First-principles data

When hcp Ru in P63/mmc is calculated with SevenNet-0 (machine-learned potential) (remark: without LO-TO splitting), the top optical phonon is 161 cm⁻¹. We ran rev-vdW-DF2 on Hf1 O4 Sn1 in Cmmm (+3% strain applied along the [100] axis) and found that its energy relative to the unstrained cell is 10.46 meV/atom and its uniaxial stress, positive in tension is 8.655 GPa. We ran GGA-PBE on Cu2 In1 O4 Sc1 in P-3m1 (under biaxial strain of +1% in the (0001) plane) and found that its energy relative to the unstrained cell is 1.632 meV/atom and its mean in-plane stress, positive in tension is 1.886 GPa. We ran GGA-PBEsol on Al1 N3 Sc1 Y1 in Imm2 and found that its volume is 11.4 Å³ per atom. We ran GGA-PBEsol on Ba2CoVO6 in Pmm2 and found that its net moment is 0.30 μB per atom. When BaZrAl8 in C2/m (+3.6% uniaxial strain along [010]) is calculated with r²SCAN, the computed band gap is 0.00 eV. When a 2D sheet of ordered GaSe0.5S0.5 (+1% equibiaxial in-plane strain) is calculated with CHGNet 0.3.0 (machine-learned potential) (remark: without LO-TO splitting), the top optical phonon is 222 cm⁻¹. When Ga1 Pd2 (Pnma) is measured, the formation enthalpy is -193 kJ/mol (give or take 0.021, by high-temperature direct synthesis calorimetry). When Ga1 Pd2 in P-62m is calculated with DFT-LDA, the energy of formation is -0.61 eV per atom. We ran r²SCAN on Ba3ZrSn2O9 in P4/mmm and found that its computed smallest direct gap is 2.562 eV. We ran r²SCAN on Au3 Ni3 Sn2 in Amm2 (remark: doubtful: it includes the strain energy of another functional's geometry) and found that its energy of formation is 0.07 eV per atom. We ran GGA-PBEsol on Al1 Ga1 O3 in R32 (under biaxial strain of +1% in the (0001) plane) and found that its strain normal to the (0001) plane is -0.662 %. We ran GGA-PBEsol on Mo1 W5 in Cmmm (-2% strain applied along the [100] axis) (remark: doubtful: the k-mesh, or the interpolation on it, may be too coarse) and found that its density of states within about 0.2 eV of the Fermi level is 0.508 states/eV per atom. When Ba1 Pt4 Zr1 in F-43m is calculated with GGA-PBEsol, the lattice constant a is 7.676 Å, the density is 14.81 g/cm³ and the mean distance to the nearest neighbour is 2.865 Å. When Al1 Fe1 O3 in R3c is calculated with DFT-LDA (remark: not the ground state), the density of states within about 0.2 eV of the Fermi level is 0.341 states/eV per atom, the spin polarisation near the Fermi level is -13.89 % and the largest spin moment on one atom is 3.666 μB. We ran DFT-LDA on Ge4 Ni2 Pd1 Ru1 in Pm (under biaxial strain of +0.75% in the (100) plane) and found that its computed band gap is 0.00 eV. We ran GGA-PBEsol on C2 Ta1 Ti1 in P4/mmm and found that its volume is 10.5 Å³ per atom. We ran GGA-PBE on O6 Sr2 Ta1 Ti1 in P4/mmm and found that its density of states within about 0.2 eV of the Fermi level is 0.209 states/eV per atom. We ran r²SCAN+D4 on ordered Cd0.5Hg0.5Se in P3m1 (under biaxial strain of -0.5% in the (0001) plane) (remark: doubtful: the gap is so narrow that the bands may be crossed or inverted) and found that its computed band gap is 0.10 eV. When Al1 Cu1 Ru2 in Pmn2_1 is calculated with WC, the computed band gap is 0.00 eV. We ran GGA-PBEsol on PtNi3Si4 in R3 (-4.5% biaxial strain in the (0001) plane) and found that its density of states within about 0.2 eV of the Fermi level is 0.441 states/eV per atom, its energy relative to the unstrained cell is 33.25 meV/atom and its mean in-plane stress, positive in tension is -9.761 GPa. We ran SevenNet-0 (machine-learned potential) on Ge1 O8 Si1 Sn2 in Cmm2 and found that its lowest optical phonon at the zone centre (negative if imaginary) is 137.8 cm⁻¹. We ran HSE06@PBE on α-NaOH (uniaxial ε_[010] = -4.5%, ε⊥ = 0) and found that its computed band gap is 4.75 eV. When Al6 Co1 Cu4 Ru1 in P2/m (pressurized to 3 GPa) is calculated with MACE-MPA-0 (machine-learned potential), the volume is 13.5 Å³ per atom. When Co1 Ru7 in Pmmm is calculated with PET-OMat-S (machine-learned potential), the energy of formation is 0.14 eV per atom.